Calculated properties

| formula | symmetry | case | theory | calculated energy band gap [eV] | lab value |
|---|---|---|---|---|---|
| orthorhombic sodium metatantalate | Pnma | - | GLLB-SC | 4.95 | band gap = 4.0 eV (perovskite, powder, diffuse reflectance) |
| MgCdTe2 | P3m1 | (11-20) surface, 6.8 Å film | LDA | 2.14 | - |
| AgAl3 | Pm-3m | (111) surface plane, film thickness 14.1 Å | WC | 0.00 | - |
| Ge2Si2TiZr | C2 | - | MS2 | 0.00 | - |
| ordered Al0.4Ga0.6P | I-4m2 | (100) surface plane, film thickness 7.8 Å | PBE | 1.33 | - |
| rock-salt HfN | Fm-3m | (110) surface, 6.4 Å film | PBE | 0.00 | bulk HfN (Fm-3m): band gap = 0 eV (a metal, no gap) |
| ditantalum pentoxide | Cmmm | (010) surface plane, film thickness 19.5 Å | PBE | 1.00 | bulk Ta2O5 (phase not stated): band gap = 3.9 eV |
| GeO4Zr | P4/nbm | - | vdW-DF-C09 | 3.35 | - |
| Ge2N2O | Cmc2_1 | (010) surface plane, film thickness 8.8 Å | PBE | 1.65 | - |
| MgAgAs-type AuScSn | - | (110) surface plane, film thickness 16.1 Å | LAK | 0.00 | - |
| gallium monoselenide | P-6m2 | nanosheet, 3L | HSE06@PBE | 1.92 | GaSe (P-6m2): optical gap = 2.4 eV (film, 2 layers, photoluminescence) |
| NbO5V | Cm | (010) surface plane, film thickness 7.5 Å | SCAN | 2.28 | - |
| stishovite (SiO2) | P42/mnm | (110) surface, 14.8 Å film | HSE06@PBE | 5.90 | bulk SiO2 (P42/mnm): optical gap = 8.75 eV (single crystal, 290 K, optical absorption threshold) |
| ordered Sn0.2Si0.1Ge0.7 | Cm | - | PBEsol | 0.00 | - |
| elemental ruthenium | - | (10-10)-oriented film, film thickness ~7 Å | PBEsol | 0.00 | - |
| sodium metaniobate | R3c | (11-20) surface plane, film thickness 8.1 Å | LDA | 2.82 | bulk NaNbO3 (Pbcm): band gap = 3.26 eV |